Simulation summary

formula & symmetry & system & theory & remark & result & measured \\
\hline
Mo2WGe2Si4 & C2/m & - & PBEsol & - & electronic density of states near the Fermi level (within about 0.2 eV) 0.112 states/eV per atom & - \\
Ga2AlN2P & P63mc & -4.5% uniaxial strain along [1-100] & r2SCAN+rVV10 & - & electronic density of states near the Fermi level (within about 0.4 eV) 0.054 states/eV per atom; E_strain 17.09 meV atom⁻¹; σ (uniaxial, tension positive) -8.629 GPa & - \\
CdSn2Se3 & I4/mmm & - & PBEsol & - & electronic density of states near the Fermi level (within about 0.2 eV) 0.123 states/eV per atom & - \\
Ge3Si3N8 & P-6 & - & r²SCAN & - & K_0 222 GPa & - \\
C10H24Cu2N4O8 & P-1 & at 2 GPa & PBEsol+U+SOC & not the ground state & net magnetic moment μ 0.04 μB per atom & - \\
HfTi3C3 & Cmcm & - & HISS & - & theoretical E_g 0.00 eV & - \\
SnTi4S10 & C2/m & - & HSE06+D3 & - & minimum first-shell distance around Ti 2.355 Å; distance from Ti to its farthest first-shell neighbor 2.523 Å & - \\
Ga6AuCa & P4/mmm & +3% biaxial strain in the (001) plane, other dimensions held & PBEsol & - & theoretical E_g 0.00 eV & - \\
Ta2BaSe2S4 & Cm & - & PBEsol & - & average volume per atom 27.1 Å3/atom & - \\
VS2 & P-6m2 & - & r2SCAN+D3(BJ) & - & theoretical E_g 0.00 eV & - \\
FeCrV2 & Fm-3m & - & WC & - & theoretical E_g 0.00 eV & - \\
CaCu2O3 & Cmmm & - & r²SCAN & - & electronic density of states near the Fermi level (within about 0.2 eV) 0.322 states/eV per atom & - \\
SnIn3Au2Co2 & Pmm2 & - & PET-OMat-S (machine-learned potential) & without LO-TO splitting & highest Γ-point phonon frequency 226 cm-1 & - \\
OsCaBa2O6 & I4/m & - & r²SCAN & not the ground state & average volume per atom 14.7 Å3/atom & OsCaBa2O6 (Fm-3m): volume 14.60 Å³/atom (diffraction) \\
K2CN2 & I4/mmm & - & rSCAN & - & theoretical min. direct gap 2.488 eV & - \\
monoclinic ZrO2 & - & +4.5% shear strain between [010] and [100] & LAK & doubtful & harmonic average of the effective mass of holes over crystal directions 2.615 m_0 & - \\
SnTiS4 & P-4m2 & - & PBEsol & - & average volume per atom 21.0 Å3/atom & - \\
Ni3Fe7 & C2/m & - & HSE06 & - & electronic density of states near the Fermi level (within about 0.2 eV) 0.366 states/eV per atom; DOS spin polarization near E_F -40.56 %; maximum local spin moment 3.176 μ_B & - \\
PtMnTe & R3m & -1.5% uniaxial strain along [1-100], other dimensions held & HSE06 & - & net magnetic moment μ 0.00 μB per atom & - \\
Ru2Rh3Ag3 & Pmm2 & - & PBEsol & - & net magnetic moment μ 0.09 μB per atom & - \\
C2H7NS & Cc & - & PET-OMat-S (machine-learned potential) & doubtful: it includes the strain energy of another functional's geometry & formation energy -0.25 eV atom⁻¹ & - \\
Pt2PdSb2 & R-3m & -1% uniaxial strain along [11-20] & WC & - & electronic density of states near the Fermi level (within about 0.2 eV) 0.376 states/eV per atom & - \\
Cd3FeLu4 & P4/mmm & - & LDA & - & theoretical E_g 0.00 eV & - \\
Zn3P2O8 & Cmce & - & r²SCAN & - & volumetric mass density 4.403 g/cm³; mean nearest-neighbor separation 1.622 Å; length of lattice vector a 6.144 Å; lattice parameter b 13.39 Å; c lattice constant 7.080 Å; mean distance d_avg of the 6 nearest atoms from the Zn site 2.282 Å & Zn3P2O8 (monoclinic): density 4 g/cm³ (288 K) \\